First-principles data

formula; space group; case; functional; result; experiment
NiBeSi; Pnma; (001) surface, no spin; PBEsol; surface formation energy 1.70 J m-2; -
rhombohedral Pb6CdTe7; R-3; -; r²SCAN+rVV10; calculated band gap 0.85 eV; -
hexagonal CuBe3AlO5; P6_3mc; -; Boltzmann equation in r²SCAN; "wave-like tunneling fraction of the lattice thermal conductivity at room temperature from the Boltzmann transport equation with r2SCAN 0.24 %; anisotropy factor κ_lat(max)/κ_lat(min) at room temperature from the BTE with the r2SCAN meta-GGA 2.22; 300 K lattice thermal conductivity (LTC) in the lowest-κ direction from r2SCAN Boltzmann transport calculations 49.29 W/mK; r2SCAN Boltzmann-equation mean phonon linewidth relative to frequency at room temperature 0.41 %; average lattice thermal conductivity at room temperature from the Boltzmann transport equation with r2SCAN 89.45 W/mK"; -
Na4Li8Sn3Sb; Pm-3m; -; r2SCAN; calculated band gap 0.00 eV; -
L12 ZrIr3; -; (211)-oriented surface; r²SCAN+rVV10; surface formation energy 3.34 J m-2; -
Y3AuO; Cmcm; -; r²SCAN, from the optical spectrum; free-carrier plasma energy 2.49 eV; -
orthorhombic YTc2; Pnnm; -; r2SCAN; cell volume per atom 18.5 Å³ per atom; YTc2 (P63/mmc): volume 18.43 Å³/atom (diffraction)
Zr8Tc; R-3; (01-12) surface; r2SCAN; surface formation energy 1.81 J m-2; -
cubic BaLa2O4; Fd-3m; -; r2SCAN; cell volume per atom 20.6 Å³ per atom; -
orthorhombic GdMnNi2Cu2; Cmmm; -; r2SCAN; "maximum magnetic moment on an individual atom 7.20 Bohr magnetons; volume magnetization μ0M 0.44 T; absolute value of the spin polarization at EF 42 %; E(lowest non-FM order) − E(FM) -117 meV per magnetic atom"; -
rhombohedral InSiTe3; R-3; temperature: 600, bands: hse06, doping: 19; r²SCAN's bands fitted to HSE06's (with spin-orbit coupling); band gap Eg used in the calculation (HSE06 including spin–orbit interaction, overlap counted as negative) 1.10 eV; -
tetragonal TlBa2Sr2V3O12; I4_1/acd; -; r²SCAN, harmonic; "softest optical mode frequency at the Γ point (r2SCAN, negative for an unstable mode) 14 cm-1; highest Γ-point phonon frequency without LO-TO splitting (r2SCAN) 870 cm-1; lowest r2SCAN vibrational frequency among modes that double the unit cell (negative for an imaginary mode) 23 cm-1; wavenumber of the largest imaginary mode at the r²SCAN level (written as negative, 0 if absent) 0 cm-1; phonon cutoff frequency from r2SCAN 873 cm-1; r²SCAN mean phonon frequency 330 cm-1"; -
tetragonal NaCa2Ga2N2H; I4/mmm; -; r2SCAN; net magnetic moment μ 0.00 μ_B/atom; -
Mg3Ti4N7; R3; double counting: following, bands: r2scan, kelvin: 600, wavelength: 5000; r²SCAN+DMFT at 600 K with no U on the anions, paramagnetic, from the conductivity under 0.5 eV; ħω_p (DMFT, σ(ω) integrated from 0 to 0.5 eV) 2.94 eV; -
triclinic Rb4LiSn8TeBr3Cl16; P1; -; HSEsol; cell volume per atom 30.5 Å³ per atom; -
tetragonal Cs2ZnTiO4; I-4; -; r2SCAN; electronic contribution to the dielectric constant from r2SCAN 3.41; -
MgSi8C8; P-6m2; temperature: 300; Boltzmann equation in r²SCAN; "average lattice thermal conductivity at room temperature from the Boltzmann transport equation with r2SCAN 91.17 W/mK; r2SCAN Boltzmann-equation mean phonon linewidth relative to frequency at room temperature 0.24 %; wave-like tunneling fraction of the lattice thermal conductivity at room temperature from the Boltzmann transport equation with r2SCAN 1.25 %"; -
tetragonal MgCu2Si2; I4/mmm; -; PBEsol; bulk elastic modulus 109 GPa; -
Ni5Si3; C2/c; (33-1) surface, no spin; r2SCAN; surface formation energy 1.90 J m-2; -
rhombohedral MgSi10C10; R3m; temperature: 300; r2SCAN; "lattice contribution to the thermal conductivity at room temperature, maximized over direction (Boltzmann equation, r2SCAN functional) 140.76 W/mK; isotropic average of the lattice thermal conductivity tensor at room temperature without isotopic disorder (phonon Boltzmann equation, r2SCAN meta-GGA) 128.47 W/mK; four-phonon (4ph) share of scattering among the phonons responsible for heat transport at room temperature from the Peierls–Boltzmann equation in r2SCAN 5.0 %; phonon mean free path at 50% cumulative lattice thermal conductivity at room temperature (BTE, r2SCAN) 95.8 nm; κL along a at room temperature (BTE, r2SCAN) 140.76 W/mK; phonon thermal conductivity along b at room temperature from r²SCAN Boltzmann transport calculations 140.76 W/mK"; -
rhombohedral ordered LuInTe1.6Se0.4; R-3m; (0001)-oriented surface; r2SCAN; ionization energy 3.13 eV; -
orthorhombic NaDyF4; Pnma; -; r2SCAN; "κL along a at room temperature (BTE, r2SCAN) 1.89 W/mK; phonon thermal conductivity along b at room temperature from r²SCAN Boltzmann transport calculations 3.02 W/mK; lattice thermal conductivity along [001] at room temperature obtained by solving the BTE with r2SCAN force constants 1.25 W/mK; phonon mean free path at 50% cumulative lattice thermal conductivity at room temperature (BTE, r2SCAN) 7.9 nm; isotropic average of the lattice thermal conductivity tensor at room temperature without isotopic disorder (phonon Boltzmann equation, r2SCAN meta-GGA) 2.05 W/mK; four-phonon (4ph) share of scattering among the phonons responsible for heat transport at room temperature from the Peierls–Boltzmann equation in r2SCAN 15.0 %"; -
LaIn14As; P4/mmm; wavelength: 532, thickness: 10; r²SCAN+rVV10; "b* (yellowness/blueness) 1; chroma in the L*a*b* color space 1; solar absorption efficiency of a flat surface 12 %; visible light transmission (VLT) at 10 nm film thickness 15 %; spectral bandwidth of optical hyperbolicity 0.00 eV; ΔR between polarizations at 532 nm 1 points"; -
Hf2BeC2; R3m; -; r2SCAN; bulk resistivity at room temperature 12.0 μΩ·cm; -